Calculated properties

| crystal | symmetry | system | functional | remark | result | observed |
|---|---|---|---|---|---|---|
| Nb$_{11}$Os | Immm | - | MACE-MPA-0 (machine-learned potential) | - | min. optical phonon freq. at Γ (imag. as negative) 109.5 1/cm | - |
| Al$_2$Si | P$\bar{3}$m1 | - | r2SCAN+D3(BJ) | - | theoretical electronic band gap 0.00 eV | - |
| Ni$_3$In | Pm$\bar{3}$m | - | DFT (LDA) | - | magnetic moment 0.13 μB per atom | - |
| Ta2W5 | I4/mmm | - | DFT (PBEsol) | - | density of states N(E) averaged over approximately E$_F$ ± 0.2 eV 0.421 states/eV per atom | - |
| Co$_3$N | P6$_3$22 | +1.5% uniaxial deformation along [0001], cell otherwise fixed | DFT (LDA) | - | magnetic moment 0.59 μB per atom | - |
| HfZr$_2$Al | P4/mmm | - | vdW-DF-cx | - | density of states N(E) averaged over approximately E$_F$ ± 0.2 eV 0.749 states/eV per atom | - |
| LaInO$_3$ | P6$_3$/mmc | -1.2% (0001) biaxial strain | DFT (r2SCAN) | - | volume per atom 15.5 Å^3/atom | unstrained LaInO3 (Pnma): volume 13.97 Å³/atom (295 K, diffraction) |
| InGeSbS | P3m1 | - | PET-OMAD-S+D3(BJ) (machine-learned potential) | - | C$_{44}$ 21.51 GPa; Poisson's ratio (Voigt–Reuss–Hill average) 0.269 | - |
| CoCu$_5$ | P4/mmm | - | hybrid DFT (HSE06) | - | E$_{form}$ 0.00 eV atom⁻¹ | - |
| HfPt$_2$Cu | P4/mmm | - | MACE-MPA-0 (machine-learned potential) | - | G$_{VRH}$ 79.95 GPa; Hill Young's modulus E$_H$ 212.6 GPa; C$_{11}$ 289.5 GPa; C$_{12}$ 160.2 GPa; C$_{13}$ 166.3 GPa; C$_{33}$ 309.7 GPa | - |
| AgCuAl$_2$Te$_4$ | I$\bar{4}$ | +2% (100) biaxial strain | DFT (r2SCAN) | - | min. optical phonon freq. at Γ (imag. as negative) 45.69 1/cm; ⟨ε$_∞$⟩ 8.221; polarization-averaged long-wavelength refractive index 2.867 | - |
| Cu$_7$Al | Fm$\bar{3}$m | - | DFT (r2SCAN) | - | E$_{form}$ -0.09 eV atom⁻¹ | - |
| BeZn$_3$S$_4$ | P$\bar{4}$3m | - | PBEsol on HSE06 bands + SOC | - | directionally averaged electron mobility at 300 K 358.3 cm²/Vs; 300 K hole mobility μ$_p$, avg. over crystal directions 36.27 cm²/Vs | - |
| VHfTaC$_3$ | P$\bar{3}$m1 | - | DFT (PBEsol) | - | E$_{form}$ -0.71 eV atom⁻¹ | - |
| Ga3AlP4 | P-4m2 | -0.75% biaxial strain in the (001) plane | DFT (PBEsol) | - | volume per atom 20.0 Å^3/atom | - |
| SrMg$_2$In$_2$ | I4/mmm | - | PET-MAD-S 1.6 (machine-learned potential) | doubtful: it relaxed to a cell whose proportions differ from the given one's by over 8% | E$_{form}$ -0.26 eV atom⁻¹ | - |
| TaTi$_2$C$_3$ | P$\bar{6}$m2 | - | hybrid DFT (HSE06) | doubtful: it includes the strain energy of another functional's geometry | E$_{form}$ -0.25 eV atom⁻¹ | - |
| Ti$_3$Ge | Pm$\bar{3}$m | - | r2SCAN+rVV10 | - | E$_{form}$ -0.44 eV atom⁻¹ | - |
| Ti3VIn2 | P4/mmm | at 10 GPa | DFT (LDA) | - | volume per atom 15.5 Å^3/atom | - |
| Pb$_3$CdTe$_3$S | Pmmm | - | DFT (r2SCAN) | - | volume per atom 31.3 Å^3/atom | - |
| K$_2$NaBi | P6$_3$/mmc | -2% (0001) biaxial strain | r2SCAN+D3(BJ)-ATM | - | volume per atom 37.3 Å^3/atom | - |
| Rb2InBiI6 | R-3 | - | HISS+SOC | doubtful: the gap is so narrow that the bands may be crossed or inverted | theoretical electronic band gap 0.12 eV | - |
| Cs$_2$NaHgF$_6$ | Fm$\bar{3}$m | P = 4 GPa | SevenNet-l3i5 (machine-learned potential) | - | min. optical phonon freq. at Γ (imag. as negative) 61.64 1/cm | - |
| Rb$_2$AuCl | Cmcm | - | PET-MAD-S 1.6 (machine-learned potential) | - | E$_{form}$ -1.25 eV atom⁻¹ | - |
| Y$_2$HfIn$_2$ | Immm | - | DFT (PBEsol) | - | density of states N(E) averaged over approximately E$_F$ ± 0.2 eV 1.064 states/eV per atom; G$_{VRH}$ 36.21 GPa; Hill Young's modulus E$_H$ 92.87 GPa; orientationally averaged unscreened plasma frequency 3.035 eV; orientationally averaged ρλ figure of merit 17.50 10⁻¹⁶ Ω m²; Poisson's ratio (Voigt–Reuss–Hill average) 0.282 | - |
| LaAuZn$_3$ | I4mm | - | optB86b-vdW | doubtful: it includes the strain energy of another functional's geometry | E$_{form}$ -0.46 eV atom⁻¹ | - |
| ZrSnS$_4$ | I$\bar{4}$ | - | DFT (r2SCAN) | - | conduction-band effective mass 0.67 m_e | - |
| rocksalt PbSe | Fm$\bar{3}$m | P = 4 GPa | hybrid DFT (HSE06) | - | theoretical electronic band gap 0.51 eV | PbSe (halite, Fm-3m) at ambient pressure: band gap 0.27 eV |
| LiTiPdGa | F$\bar{4}$3m | - | DFT (r2SCAN) | - | volume per atom 14.2 Å^3/atom | - |
| Zr$_2$InN | R3m | - | MACE-MPA-0 (machine-learned potential) | - | volume per atom 17.5 Å^3/atom | - |
| BaSrGa$_2$Al$_2$ | P4mm | - | DFT (r2SCAN) | - | phonon contribution to the basal-plane electrical resistivity at 300 K 25.74 μΩ·cm; phonon contribution to the c-axis resistivity at 300 K 298.1 μΩ·cm; total EPC strength λ 0.210; electron MFP at 300 K 14.57 nm | - |
| TiMo$_7$ | P4/mmm | -2% (001) biaxial strain | r2SCAN+rVV10 | - | theoretical electronic band gap 0.00 eV | - |